Computed values

Ba<sub>2</sub>SrIrO<sub>6</sub> [Fm-3m, No. 225], uniaxial strain ε = -1% along [001]
functional: GGA-PBEsol
remark: not the ground state
crystal density: 7.013 g/cm3
average nearest-neighbor distance: 2.177 Å
minimum distance from Sr to its nearest neighbors: 2.306 Å
maximum first-shell bond length around strontium: 2.345 Å
average Poisson strain: 0.347 %

Rb<sub>2</sub>AgSbCl<sub>6</sub> [Fm-3m, No. 225]
functional: GGA-PBEsol
crystal density: 3.514 g/cm3
average nearest-neighbor distance: 2.842 Å
a: 10.51 Å
avg. NN distance at the Rb site (12 neighbors): 3.714 Å

vanadium(IV) sulfide [P-3m1, No. 164]
functional: PBE+D3(BJ)
crystal density: 3.990 g/cm3
average nearest-neighbor distance: 2.332 Å
a: 3.139 Å
lattice constant c: 5.613 Å
avg. NN distance at the V site (6 neighbors): 2.332 Å
measured: a = 3.231, c = 5.709 Å (powder, 5 K, synchrotron X-ray diffraction)

dicesium tin hexaiodide [Fm-3m, No. 225], uniaxial strain ε = -2% along [001]
functional: r²SCAN
crystal density: 4.609 g/cm3
average nearest-neighbor distance: 3.167 Å
minimum distance from I to its nearest neighbors: 2.876 Å
maximum first-shell bond length around iodine: 2.888 Å
average Poisson strain: 0.784 %

ZnS [P63/mmc], started as NiAs type
functional: PBE+D3(BJ)
crystal density: 5.009 g/cm3
average nearest-neighbor distance: 2.528 Å
a: 3.574 Å
lattice constant c: 5.842 Å
d<sub>min</sub>(Zn–any atom): 2.528 Å
measured: ZnS (6H, P63mc): density = 4.099 g/cm³

C<sub>2</sub>Si<sub>5</sub> [Imma, No. 74]
functional: GGA-PBE
crystal density: 2.045 g/cm3
average nearest-neighbor distance: 1.884 Å
a: 3.904 Å
length of lattice vector b: 24.01 Å
lattice constant c: 5.700 Å
avg. NN distance at the C site (4 neighbors): 2.333 Å

CdMgPF [P-6m2, No. 187]
functional: DFT-LDA
crystal density: 3.954 g/cm3
average nearest-neighbor distance: 2.361 Å
a: 4.379 Å
lattice constant c: 4.722 Å
avg. NN distance at the Mg site (5 neighbors): 2.461 Å

HfVN2 [P-6m2]
functional: GGA-PBEsol
crystal density: 10.83 g/cm3
average nearest-neighbor distance: 2.121 Å
a: 2.933 Å
lattice constant c: 5.295 Å
avg. NN distance at the V site (6 neighbors): 2.092 Å

B2 TiRu [Pm-3m]
functional: GGA-PBEsol
crystal density: 8.769 g/cm3
average nearest-neighbor distance: 2.636 Å
a: 3.044 Å
avg. NN distance at the Ru site (8 neighbors): 2.636 Å
measured: a = 3.06 Å

CsCl-type YZn
functional: GGA-PBEsol
crystal density: 5.882 g/cm3
average nearest-neighbor distance: 3.047 Å
a: 3.518 Å
avg. NN distance at the Zn site (8 neighbors): 3.047 Å
measured: a = 3.558 Å (β' (ordered beta-brass type), single crystal, 4.2 K, X-ray diffraction)

Zr<sub>10</sub>AlGaSb<sub>6</sub> [P-31m, No. 162]
functional: r²SCAN
crystal density: 7.574 g/cm3
average nearest-neighbor distance: 2.864 Å
a: 8.685 Å
lattice constant c: 5.839 Å
avg. NN distance at the Sb site (9 neighbors): 3.043 Å

Co<sub>3</sub>Ag<sub>3</sub>Sn<sub>2</sub> [Pmm2, No. 25]
functional: GGA-PBE
crystal density: 9.333 g/cm3
average nearest-neighbor distance: 2.655 Å
a: 4.482 Å
length of lattice vector b: 5.737 Å
lattice constant c: 5.105 Å
avg. NN distance at the Co site (12 neighbors): 2.828 Å